First-principles data

When ordered Mg0.25Zn0.75S0.25Te0.75 (#160) is calculated with DFT (r2SCAN), the cell volume per atom is 27.4 Å³/atom.

We ran DFT (r2SCAN) on Pd4Ag5 (#12) (-0.75% biaxial strain in the (001) plane) and found that its cell volume per atom is 16.1 Å³/atom.

When YSn3 (Cmcm) (at 2 GPa) is calculated with hybrid DFT (HSE06), the cell volume per atom is 25.7 Å³/atom.

We ran DFT (r2SCAN) on PbCd3S4 (#6) (+0.75% biaxial strain in the (001) plane) and found that its cell volume per atom is 27.3 Å³/atom.

We ran DFT (r2SCAN) on Sr2ZrTaO6 (#225) and found that its cell volume per atom is 13.7 Å³/atom.

When U2RuGa8 (P4/mmm) (+1.6% uniaxial strain along [001]) is calculated with DFT (LDA) (remark: not the ground state; doubtful), the cell volume per atom is 17.4 Å³/atom. When unstrained U2RuGa8 (P4/mmm) is measured, the volume is 18.53 Å³/atom (diffraction).

We ran HSE06+D3(BJ) on C2H12Ga2N2 (#14) (at 8 GPa) and found that its cell volume per atom is 7.0 Å³/atom.

We ran DFT (PBEsol) on L21 NbRu2Al and found that its cell volume per atom is 14.4 Å³/atom. When NbRu2Al (Fm-3m) is measured, the volume is 14.43 Å³/atom (diffraction).

We ran Stillinger-Weber (force field) on ordered CdS0.2Se0.2Te0.6 (#160) (R3m order with 7% unlike pairs) and found that its cell volume per atom is 30.7 Å³/atom.

When Pb2NbO4 (#139) is calculated with DFT (r2SCAN), the cell volume per atom is 15.1 Å³/atom.

When TlSe-type In0.5Ga0.5Te (+3% uniaxial strain along [100]) is calculated with TM, the cell volume per atom is 28.7 Å³/atom.

When Au2CdPbS4 (#31) is calculated with DFT (r2SCAN), the cell volume per atom is 25.1 Å³/atom.